Q: What does r²SCAN give for cubic Ti7N8 (space group P-43m)?
A: The modulus of rigidity (G) is 173 GPa and the Young's modulus is 424 GPa.

Q: What does PBEsol give for monoclinic LiLaO2 (space group P2_1/c)?
A: The bulk elastic modulus is 107 GPa.

Q: What does r²SCAN give for hexagonal Tb2Co2I (space group P6_3/mmc) (remark: 4f moments left out; the magnetic order is undecided)?
A: The largest atomic magnetic moment is 1.66 Bohr magnetons, the saturation magnetic polarisation J_s is 0.27 T, the modulus of the electron spin polarization P(E_F) is 17 % and the magnetic energy difference ΔE = E_other − E_FM (lowest-energy other order) is 3 meV per magnetic atom.

Task: estimate the HSE06 result for monoclinic Ga3SbBr6 (space group P2_1).
Answer: calculated smallest direct gap 3.33 eV

Q: What does r2SCAN+rVV10 give for hexagonal Mo3AsTe3 (space group P6_3/m)?
A: The bulk elastic modulus is 74 GPa.

Q: What does r2SCANh give for Ca16La7BeSb8O48 (space group P1)?
A: The ΔH_f is -2.80 eV atom⁻¹.

Task: estimate the r2SCAN+rVV10 result for monoclinic tin diselenide (space group P2/m).
Answer: modulus of rigidity (G) 19 GPa and Young's modulus 50 GPa

Task: estimate the r²SCAN result for a neutral Si vacancy defect in trigonal AlSiC2 (space group P-3m1).
Answer: change in total cell magnetization due to one vacancy 0.00 Bohr magnetons

Task: estimate the r2SCAN+rVV10 result for a (110)-oriented surface of cubic Ba2Ga6Sn9Sb2 (space group F-43m).
Answer: E_vac − E_F 3.99 eV

Q: What does r²SCAN give for a (010)-oriented surface of monoclinic MgAl2SnN4 (space group Pc)?
A: The VBM depth below vacuum is 5.15 eV.

Measurements on ZrZn2 (Fd-3m) find a saturation moment per atom of 0.05667 μB (quoted from earlier work).
Q: What does r²SCAN give for C15 ZrZn2 (space group Fd-3m)?
A: The total magnetic moment per atom is 0.37 μB per atom.

Task: estimate the r²SCAN result for triclinic K7LaIrTa7O24 (space group P1).
Answer: calculated E_gap with SO coupling 0.83 eV